Calculated properties

According to PET-OMAD-S (machine-learned potential), dolomite-type MgB₂SnO₆ has a volume of 9.6 Å³ per atom. Experimentally, it has a volume of 9.55 Å³/atom (diffraction).
At the SevenNet-l3i5 (machine-learned potential) level, wurtzite silicon carbide (+1% biaxial strain in the (0001) plane) shows a volume of 10.7 Å³ per atom. When unstrained SiC (P63mc) is measured, the volume is 10.34 Å³/atom (diffraction).
According to GW (G0W0 from PBE), potassium tantalate [Pm3̄m] (+2% biaxial strain in the (001) plane) has a theoretical band gap of 3.20 eV. In experiments on unstrained KTaO3 (Pm-3m), the band gap is 3.6 eV (powder, diffuse reflectance absorption spectroscopy).
At the DFT (LDA) level, O3-sodium cobalt oxide (at 10 GPa) shows a theoretical smallest direct gap of 0.940 eV.
According to DFT-PBE, AlB2-type hafnium diboride (-0.8% uniaxial strain along [0001]) has a density of states within about 0.2 eV of the Fermi level of 0.103 states/eV per atom, an energy relative to the unstrained cell of 0.906 meV/atom and a uniaxial stress, positive in tension of -3.329 GPa.
At the AM05 level, Ge₃Si [P4̄m2] shows a formation energy of 0.02 eV per atom.
According to PET-OMAD-S (machine-learned potential), MgZn₃S₄ [P4̄3m] has a transverse speed of sound in a polycrystal of 2.779 km/s and an elastic Debye temperature of 341.4 K.
According to PET-OMAD-S (machine-learned potential), MgCdZnTe3 [P3m1] has a volume of 31.8 Å³ per atom.
According to DFT-PBEsol, Ru₂Ti₃ [I4/mmm] (on the lattice of Ru2Al3) has a resistivity times mean free path, ρλ (along c) of 29.14 10⁻¹⁶ Ω m².
At the GFN1-xTB (tight binding) level, GeSiC2 [P-4m2] (+2% biaxial strain in the (100) plane) shows an energy relative to the unstrained cell of 11.89 meV/atom and a mean in-plane stress, positive in tension of 7.868 GPa.
At the DFT (r2SCAN) level, barium monosilicide [Cmcm] shows a formation energy of -0.53 eV per atom. When it is measured, the formation enthalpy is -0.519 eV per atom (give or take 0.03, by Knudsen effusion).
At the PET-MAD-S 1.6 (machine-learned potential) level, PtCu₃ [Pmmm] shows a volume of 12.6 Å³ per atom.